[GGA-PBEsol] rutile GeO2 in P42/mnm, at 4 GPa: unit-cell parameter a = 4.395 Å, unit-cell edge length c = 2.879 Å, volumetric mass density = 6.250 g/cm3, average nearest-neighbor distance = 1.879 Å, shortest O–X distance (X in the first shell) = 1.879 Å, first-shell O bond distance (max.) = 1.900 Å [observed: GeO2 (P42/mnm) at ambient pressure: a = 4.407, c = 2.862 Å (diffraction); GeO2 (tetragonal, P42/mnm) at ambient pressure: density 6.28 g/cm³ (single crystal)]
[rigid-ion Morse (force field)] CaLi2GeO4 in #121, +4.5% biaxial strain in the (001) plane: cell volume per atom = 11.4 Å³ per atom [observed: unstrained CaLi2GeO4 (I-42m): volume 10.89 Å³/atom (diffraction)]
[GGA-PBEsol] β-NaN3 (remark: doubtful): minimum optical phonon frequency ω_min at the Γ point (imaginary modes negative) = 124.0 cm^-1
[GGA-PBEsol] half-Heusler SnNiHf in #216: VRH Poisson's ratio = 0.248, aggregate compressional wave velocity VP = 4.840 km s⁻¹, transverse elastic wave velocity in the polycrystal = 2.800 km s⁻¹, elastic-constant Debye temperature TD = 351.1 K [observed: Poisson's ratio 0.223 (half-Heusler, polycrystal, hot-pressed)]
[GGA-PBEsol] ordered GaP0.5As0.5 in #166: formation energy from the elements = -0.06 eV atom⁻¹
[GGA-PBEsol] ordered LaSb0.75P0.25 in #221: volumetric mass density = 6.189 g/cm3, average nearest-neighbor distance = 3.172 Å, unit-cell parameter a = 6.345 Å, average bond length from P to its 6 closest atoms = 3.172 Å, average bond length from Sb to its 6 closest atoms = 3.172 Å
[rVV10] NbTaSi in #156: cell volume per atom = 18.1 Å³ per atom
[PET-MAD-S 1.6 (machine-learned potential)] Ag3Pt in #47 (remark: without LO-TO splitting): highest optical phonon frequency at Γ = 168 cm^-1
[optB88-vdW] C in #166, -3% biaxial strain in the (0001) plane: calculated energy gap = 0.00 eV [observed: unstrained C (phase not stated): band gap 5.48 eV (extrapolated to 0 K)]
[GGA-PBEsol] AgIr in #187, on the lattice of IrCu (remark: doubtful): phonon-limited basal-plane resistivity at 300 K = 12.49 μΩ cm, λep = 0.367
[PET-MAD-S 1.6 (machine-learned potential)] MgGeN2 in #160: elastic tensor component C44 = 64.25 GPa, VRH Poisson's ratio = 0.251, aggregate compressional wave velocity VP = 7.491 km s⁻¹, transverse elastic wave velocity in the polycrystal = 4.321 km s⁻¹, elastic-constant Debye temperature TD = 624.9 K
[r²SCAN+rVV10] rutile SnO2 in P42/mnm: electron effective mass = 0.21 m0 [observed: electron mass 0.3 m_e (density-of-states)]
[HSE06@PBE] 3C-SiC, +1% uniaxial strain along [001]: calculated minimum direct band gap = 5.747 eV [observed: unstrained SiC (cubic, F-43m): smallest direct gap 6.0 eV (300 K)]
[GGA-PBEsol] NbTiC in #160: cell volume per atom = 13.3 Å³ per atom
[GGA-PBEsol] Hf2Ni in I4/mcm: volumetric mass density = 13.33 g/cm3, average nearest-neighbor distance = 2.657 Å, unit-cell parameter a = 6.349 Å, unit-cell edge length c = 5.139 Å, mean Hf-site bond distance (CN = 15) = 3.093 Å [observed: a = 6.405, c = 5.252 Å]
[GGA-PBEsol] rock-salt LiCl, +1.2% biaxial strain in the (001) plane: calculated energy gap = 6.26 eV [observed: unstrained LiCl (NaCl structure, Fm-3m): band gap 9.4 eV]